r²SCAN run on La₅AgSn₂ in I4/mmm, No. 139 finished: plasma energy ħω_p = 3.22 eV, RMS Fermi velocity = 3.49 ×10⁵ m/s, ρ0 × λ = 17.5 ×10⁻¹⁶ Ω m², smallest intraband plasma frequency = 2.66 eV, largest principal value of ωp = 3.46 eV, ρλ along the most favorable axis = 15.4 ×10⁻¹⁶ Ω m²
r²SCAN+rVV10 run on La₄FeCl₅ in C2/m, No. 12 finished: plasma energy ħω_p = 0.98 eV, RMS Fermi velocity = 2.69 ×10⁵ m/s, ρ0 × λ = 143 ×10⁻¹⁶ Ω m², smallest intraband plasma frequency = 0.66 eV, largest principal value of ωp = 1.13 eV, ρλ along the most favorable axis = 112 ×10⁻¹⁶ Ω m²
r²SCAN run on Ca₄ZrTa₃N₈ in R-3m, No. 166 finished: plasma energy ħω_p = 4.65 eV, RMS Fermi velocity = 6.19 ×10⁵ m/s, ρ0 × λ = 14.8 ×10⁻¹⁶ Ω m², smallest intraband plasma frequency = 3.73 eV, largest principal value of ωp = 5.05 eV, ρλ along the most favorable axis = 12.8 ×10⁻¹⁶ Ω m²
r²SCAN run on YHf2Ir3 in P4/mmm finished: plasma energy ħω_p = 3.61 eV, RMS Fermi velocity = 3.53 ×10⁵ m/s, ρ0 × λ = 15.1 ×10⁻¹⁶ Ω m², smallest intraband plasma frequency = 2.97 eV, largest principal value of ωp = 3.89 eV, ρλ along the most favorable axis = 13.3 ×10⁻¹⁶ Ω m²
r²SCAN run on Sc₂IrAu in P4/mmm, No. 123 finished: plasma energy ħω_p = 5.93 eV, RMS Fermi velocity = 7.14 ×10⁵ m/s, ρ0 × λ = 10.2 ×10⁻¹⁶ Ω m², smallest intraband plasma frequency = 4.61 eV, largest principal value of ωp = 6.49 eV, ρλ along the most favorable axis = 8.49 ×10⁻¹⁶ Ω m²
r²SCAN run on Ti₃Co₂Rh in P4/mmm, No. 123 finished: plasma energy ħω_p = 3.76 eV, RMS Fermi velocity = 3.25 ×10⁵ m/s, ρ0 × λ = 12.0 ×10⁻¹⁶ Ω m², smallest intraband plasma frequency = 2.43 eV, largest principal value of ωp = 4.27 eV, ρλ along the most favorable axis = 9.30 ×10⁻¹⁶ Ω m²
r²SCAN run on B20 MnSi in P2₁3, No. 198 finished: plasma energy ħω_p = 2.83 eV, RMS Fermi velocity = 3.79 ×10⁵ m/s, ρ0 × λ = 24.0 ×10⁻¹⁶ Ω m², current spin polarisation P = -79 %; vs experiment: plasma energy 2.32 eV (from 10 to 300 K, by infrared reflectance and ellipsometry, on a single crystal)
r²SCAN run on Sc₆Rh₅Pt in Cmmm, No. 65 finished: plasma energy ħω_p = 4.49 eV, RMS Fermi velocity = 5.53 ×10⁵ m/s, ρ0 × λ = 14.6 ×10⁻¹⁶ Ω m², smallest intraband plasma frequency = 4.09 eV, largest principal value of ωp = 4.73 eV, ρλ along the most favorable axis = 13.3 ×10⁻¹⁶ Ω m²
r²SCAN run on Y8CuAl3 in P63mc finished: plasma energy ħω_p = 1.77 eV, RMS Fermi velocity = 1.77 ×10⁵ m/s, ρ0 × λ = 30.3 ×10⁻¹⁶ Ω m², smallest intraband plasma frequency = 1.44 eV, largest principal value of ωp = 2.28 eV, ρλ along the most favorable axis = 18.5 ×10⁻¹⁶ Ω m²
r²SCAN+rVV10 run on NbTe2 in R-3m finished: plasma energy ħω_p = 1.48 eV, RMS Fermi velocity = 2.58 ×10⁵ m/s, ρ0 × λ = 62.0 ×10⁻¹⁶ Ω m², smallest intraband plasma frequency = 0.12 eV, largest principal value of ωp = 1.81 eV, ρλ along the most favorable axis = 41.4 ×10⁻¹⁶ Ω m²
r²SCAN run on ScMnGa₂ in Cmcm, No. 63 finished: plasma energy ħω_p = 3.82 eV, RMS Fermi velocity = 4.38 ×10⁵ m/s, ρ0 × λ = 15.7 ×10⁻¹⁶ Ω m², smallest intraband plasma frequency = 3.38 eV, largest principal value of ωp = 4.28 eV, ρλ along the most favorable axis = 11.5 ×10⁻¹⁶ Ω m²
r²SCAN run on VFe₃Si₂ in P-3m1, No. 164 finished: plasma energy ħω_p = 1.24 eV, RMS Fermi velocity = 1.53 ×10⁵ m/s, ρ0 × λ = 56.3 ×10⁻¹⁶ Ω m², smallest intraband plasma frequency = 1.21 eV, largest principal value of ωp = 1.25 eV, ρλ along the most favorable axis = 53.4 ×10⁻¹⁶ Ω m²
r²SCAN+rVV10 run on Ba₃In₈Bi₃ in Immm, No. 71 finished: plasma energy ħω_p = 3.39 eV, RMS Fermi velocity = 6.12 ×10⁵ m/s, ρ0 × λ = 28.0 ×10⁻¹⁶ Ω m², smallest intraband plasma frequency = 2.25 eV, largest principal value of ωp = 3.99 eV, ρλ along the most favorable axis = 21.8 ×10⁻¹⁶ Ω m²
r²SCAN run on monoclinic Co₃Se₄ finished: plasma energy ħω_p = 0.72 eV, RMS Fermi velocity = 2.03 ×10⁵ m/s, ρ0 × λ = 215 ×10⁻¹⁶ Ω m², smallest intraband plasma frequency = 0.54 eV, largest principal value of ωp = 0.90 eV, ρλ along the most favorable axis = 145 ×10⁻¹⁶ Ω m²
r²SCAN run on La₈CuIn₂ in C2/m, No. 12 finished: plasma energy ħω_p = 2.03 eV, RMS Fermi velocity = 2.56 ×10⁵ m/s, ρ0 × λ = 32.5 ×10⁻¹⁶ Ω m², smallest intraband plasma frequency = 1.76 eV, largest principal value of ωp = 2.33 eV, ρλ along the most favorable axis = 26.5 ×10⁻¹⁶ Ω m²
r²SCAN run on ScGaAl in Pnma finished: plasma energy ħω_p = 3.46 eV, RMS Fermi velocity = 3.62 ×10⁵ m/s, ρ0 × λ = 15.9 ×10⁻¹⁶ Ω m², smallest intraband plasma frequency = 3.12 eV, largest principal value of ωp = 3.62 eV, ρλ along the most favorable axis = 12.8 ×10⁻¹⁶ Ω m²
r²SCAN run on Ag3Sc3SnSe8 in R-3m finished: plasma energy ħω_p = 0.33 eV, RMS Fermi velocity = 2.21 ×10⁵ m/s, smallest intraband plasma frequency = 0.19 eV, largest principal value of ωp = 0.38 eV, ρλ along the most favorable axis = 843 ×10⁻¹⁶ Ω m²
r²SCAN run on Mg₂Ag₂Zn in C2/m, No. 12 finished: plasma energy ħω_p = 7.51 eV, RMS Fermi velocity = 12.1 ×10⁵ m/s, ρ0 × λ = 11.0 ×10⁻¹⁶ Ω m², smallest intraband plasma frequency = 6.92 eV, largest principal value of ωp = 7.98 eV, ρλ along the most favorable axis = 9.73 ×10⁻¹⁶ Ω m²
r²SCAN run on LaY6Al2 in C2/m finished: plasma energy ħω_p = 1.57 eV, RMS Fermi velocity = 2.41 ×10⁵ m/s, ρ0 × λ = 51.4 ×10⁻¹⁶ Ω m², smallest intraband plasma frequency = 0.95 eV, largest principal value of ωp = 2.22 eV, ρλ along the most favorable axis = 28.2 ×10⁻¹⁶ Ω m²
r²SCAN run on Sc₂Ru₅B₂Sb in P4/mbm, No. 127 finished: plasma energy ħω_p = 3.58 eV, RMS Fermi velocity = 3.63 ×10⁵ m/s, ρ0 × λ = 16.2 ×10⁻¹⁶ Ω m², smallest intraband plasma frequency = 2.43 eV, largest principal value of ωp = 5.16 eV, ρλ along the most favorable axis = 8.80 ×10⁻¹⁶ Ω m²
r²SCAN+rVV10 run on Sr2PdCuSb2 in P-6m2 finished: plasma energy ħω_p = 3.47 eV, RMS Fermi velocity = 7.43 ×10⁵ m/s, ρ0 × λ = 32.3 ×10⁻¹⁶ Ω m², smallest intraband plasma frequency = 0.19 eV, largest principal value of ωp = 4.25 eV, ρλ along the most favorable axis = 21.7 ×10⁻¹⁶ Ω m²
r²SCAN run on Sr2NiRh4Sn3 in P-4m2 finished: plasma energy ħω_p = 2.41 eV, RMS Fermi velocity = 2.94 ×10⁵ m/s, ρ0 × λ = 27.1 ×10⁻¹⁶ Ω m², smallest intraband plasma frequency = 1.84 eV, largest principal value of ωp = 2.66 eV, ρλ along the most favorable axis = 23.9 ×10⁻¹⁶ Ω m²
r²SCAN run on VNiRh2 in R-3m finished: plasma energy ħω_p = 3.54 eV, RMS Fermi velocity = 3.02 ×10⁵ m/s, ρ0 × λ = 13.6 ×10⁻¹⁶ Ω m², smallest intraband plasma frequency = 3.41 eV, largest principal value of ωp = 3.60 eV, ρλ along the most favorable axis = 12.3 ×10⁻¹⁶ Ω m²
r²SCAN run on ZrVSi in P4/nmm, No. 129 finished: plasma energy ħω_p = 3.35 eV, RMS Fermi velocity = 4.01 ×10⁵ m/s, ρ0 × λ = 18.7 ×10⁻¹⁶ Ω m², smallest intraband plasma frequency = 2.30 eV, largest principal value of ωp = 3.77 eV, ρλ along the most favorable axis = 15.0 ×10⁻¹⁶ Ω m²